First-principles data

formula, symmetry, case, experiment, functional, remark, result
Ta3NbW2Ag2, "Pmm2, orthorhombic", at a pressure of 12 GPa, -, DFT (PBEsol), -, electronic density of states near the Fermi level (within about 0.2 eV) 0.792 states/eV per atom
full-Heusler TiRu2Al, -, -, -, HISS, -, electronic density of states near the Fermi level (within about 0.2 eV) 0.623 states/eV per atom; ⟨vF⟩ 4.225 10⁵ m/s; shear modulus (VRH average) 108.0 GPa; aggregate Young's modulus Y (VRH) 282.8 GPa; stiffness matrix element C11 415.3 GPa; stiffness matrix element C12 162.4 GPa
GeSi5, "P2/c, monoclinic", -, -, GFN1-xTB (tight binding), -, average electron effective mass 0.32 m₀
AlB4N5, "I-4m2, tetragonal", -1% biaxial strain parallel to (100), -, DFT-LDA, -, average electron effective mass 0.50 m₀
SnH2F2, "C2/c, monoclinic", at a pressure of 1 GPa, -, HSE06+D3, doubtful: it relaxed to a cell whose proportions differ from the given one's by over 8%, computed VBM–CBM gap 6.70 eV
C14H8Fe2N6O4S4, "P-1, triclinic", at a pressure of 2 GPa, "C14H8Fe2N6O4S4 (P-1) at ambient pressure: volume = 12.81 Å³/atom (273 K, diffraction)", HSE06+D3, -, cell volume per atom 11.6 Å^3/atom
La2FeAlO6, "C2/m, monoclinic", -, -, r2SCAN meta-GGA, -, maximum local spin moment 4.103 μB
NaMg3CdP3, "Pmm2, orthorhombic", -, -, DFT-LDA, -, average electron effective mass 0.39 m₀
MgTlO6Cl, "P312, trigonal", -, -, SCAN, -, cell volume per atom 10.8 Å^3/atom
Chevrel-phase Mo3Te4, -, -, "volume = 24.94 Å³/atom (293 K, diffraction)", PET-OMat-S (machine-learned potential), -, cell volume per atom 26.1 Å^3/atom
C7H7ClO4, "P-1, triclinic", +3% biaxial strain parallel to (010), -, DSH, -, computed VBM–CBM gap 5.83 eV
Ag4Au4Al, "Cm, monoclinic", +1% biaxial strain parallel to (001), -, HSE06 hybrid DFT, -, computed VBM–CBM gap 0.00 eV
MgLa2Zn3, P4/mmm, +4.5% shear strain between [110] and [001], -, SCAN+rVV10, -, computed VBM–CBM gap 0.00 eV
MoNi7, "Fm-3m, cubic", -1.5% biaxial strain parallel to (001), -, r2SCAN meta-GGA, -, magnetic moment 0.27 μB per atom
BaIrIn2, "Cmcm, orthorhombic", -1% biaxial strain parallel to (001), -, r2SCAN meta-GGA, -, electronic density of states near the Fermi level (within about 0.2 eV) 0.468 states/eV per atom
HfCo2NiSi5, P3m1, -, -, DFT (PBEsol), -, cell volume per atom 13.7 Å^3/atom
PdF2-type NiF2, Pa-3, spins up-up-down-down, NiF2 (P42/mnm): band gap = 9.0 eV, evGW0@r2SCAN, "doubtful: the step to a band edge, which was taken from another method's bands, may not hold here", computed VBM–CBM gap 7.05 eV
La4PdCuZn2, P-6m2, -, -, HSE06+D3(BJ), doubtful: it relaxed to a cell whose proportions differ from the given one's by over 8%, cell volume per atom 23.4 Å^3/atom
VPtSe4, "C2/m, monoclinic", -, -, rMGGAC, -, electronic density of states near the Fermi level (within about 0.2 eV) 0.417 states/eV per atom; degree of spin polarisation around EF 65.77 %; maximum local spin moment 1.613 μB
Ca4CdSn2, "R-3m, rhombohedral", at a pressure of 2 GPa, -, OFR2, -, electronic density of states near the Fermi level (within about 0.2 eV) 0.189 states/eV per atom
Ge3SSe3Te2, "P3m1, trigonal", -, -, r2SCAN+D3(BJ), -, electronic density of states near the Fermi level (within about 0.2 eV) 0.418 states/eV per atom
CoPtSi, "P4/nmm, tetragonal", "uniaxially strained by -2.25% along [001], zero transverse strain", -, PET-OMat-S (machine-learned potential), -, "strain-induced change in total energy 8.013 meV/atom; uniaxial stress (+ tensile, − compressive) -9.209 GPa"
TlInSe, "C2/m, monoclinic", +0.5% biaxial strain parallel to (001), -, r2SCAN meta-GGA, -, electronic density of states near the Fermi level (within about 0.2 eV) 0.153 states/eV per atom
BaMnOsO6, "P312, trigonal", -3% biaxial strain parallel to (0001), -, HSEsol, -, magnetic moment 0.56 μB per atom